According to PBE0@PBE, MgCd3Zn3O7 [Cm] (+1.6% uniaxial strain along [001]) has a calculated smallest direct gap of 2.406 eV.
According to HSE06@PBE, SnSi3O8 [C2/m] (+2% uniaxial strain along [010], other dimensions held) has a calculated smallest direct gap of 4.656 eV.
According to HSE06@PBE, BaPbZr2O6 [P4/mmm, no. 123] has a calculated smallest direct gap of 4.964 eV.
According to r2SCAN meta-GGA, W2MoO9 [Cmmm, no. 65] has a calculated smallest direct gap of 1.283 eV.
At the GGA-PBE level, rock-salt germanium(II) telluride shows a calculated smallest direct gap of 0.165 eV.
At the GGA-PBEsol level, In5AlN6 [P31m, no. 157] shows a calculated smallest direct gap of 0.261 eV.
At the GW (G₀W₀@PBEsol) level, Mo2S3Se [P3m1, no. 156] shows a calculated smallest direct gap of 1.748 eV.
At the HSE03 level, alarsite (aluminum orthoarsenate) shows a calculated smallest direct gap of 5.486 eV.
At the PBEsol0 level, Cu2HgCl4 [I-42m] shows a calculated smallest direct gap of 1.572 eV.
According to HSE06 hybrid DFT, Sn2CO6 [C222, no. 21] has a calculated smallest direct gap of 3.328 eV.
Measurements on SiC (3C, F-43m) find a smallest direct gap of 6.0 eV (298 K). At the PW91 level, 2H-carborundum (initially wurtzite) shows a calculated smallest direct gap of 3.988 eV.
Experiment gives BN (hexagonal (h-BN), P63/mmc) a smallest direct gap of 6.4 eV (film, 300 K, photocurrent spectroscopy). At the GW (G₀W₀@PBE) level, h-boron nitride [P6_3/mmc, no. 194] ((0001) biaxial strain, ε = -2.4%) shows a calculated smallest direct gap of 5.448 eV.
According to r2SCAN meta-GGA, InGa2N3 [P6_3mc, no. 186] has a calculated smallest direct gap of 0.919 eV.
In experiments on AlP (F-43m), the smallest direct gap is 3.62 eV. According to GW (G₀W₀@PBE), zinc-blende aluminum monophosphide has a calculated smallest direct gap of 4.128 eV.
According to PBE0@PBE, CdBrI [P3m1, no. 156] has a calculated smallest direct gap of 3.803 eV.
At the HSE06@PBE level, Li2TaNbO6 [R-3, no. 148] shows a calculated smallest direct gap of 4.942 eV.
In experiments on unstrained TiO2 (rutile, P42/mnm), the smallest direct gap is 3.2 eV. According to DFT-LDA, rutile TiO2 [P42/mnm] (on the lattice of MoO2) has a calculated smallest direct gap of 1.529 eV.
At the DFT-LDA level, AgHgSbS3 [Cc, no. 9] (using the AgHgAsS3 cell parameters) shows a calculated smallest direct gap of 0.952 eV.
As measured, CdS (P63mc) has a band gap of 2.4 eV (greenockite). According to GLLB-SC, wurtzite cadmium(II) sulfide has a calculated smallest direct gap of 2.393 eV.
At the vdW-DF-cx level, GaAlSb2 [Cm, no. 8] shows a calculated smallest direct gap of 0.372 eV.
At the HSE06@PBE level, WMo3Te8 [P-6m2, no. 187] (+3% strain applied along the [1-100] axis) shows a calculated smallest direct gap of 1.274 eV.
Experimentally, CdBr2 (R-3m) has a band gap of 4.5 eV. According to PBE+D4, cadmium dibromide [P6_3mc, no. 186] has a calculated smallest direct gap of 2.808 eV.
According to HSE06@PBE, orthorhombic silicon(IV) sulfide (biaxially strained by +2.4% in the (001) plane, cell otherwise fixed) has a calculated smallest direct gap of 4.187 eV.
According to HSE06@PBE, GaAlN2 [P3m1, no. 156] ((0001) biaxial strain, ε = +1%) has a calculated smallest direct gap of 3.814 eV.
At the GGA-PBEsol level, SnTeO4 [Cmmm, no. 65] shows a calculated smallest direct gap of 1.755 eV.
According to HSEsol, SiGe [Pmma, no. 51] ((100) biaxial strain, ε = -2%) has a calculated smallest direct gap of 0.712 eV.
At the HSE06@PBE level, LiIO3 [P63] shows a calculated smallest direct gap of 5.115 eV.
At the GGA-PBEsol level, Sc2InAlO6 [R3, no. 146] (at 6 GPa) shows a calculated smallest direct gap of 4.082 eV.
According to MS2, Cd6ZnSeTe6 [Cm] has a calculated smallest direct gap of 0.910 eV.
According to HSE06@PBE, lithium hexafluorophosphate [R-3, no. 148] ((0001) biaxial strain, ε = +2%) has a calculated smallest direct gap of 9.979 eV.
At the HSE06 hybrid DFT level, MgTaNbO6 [P-421m] shows a calculated smallest direct gap of 3.877 eV.
At the HSE06@PBE level, GeSiO4 [F-43m] shows a calculated smallest direct gap of 6.233 eV.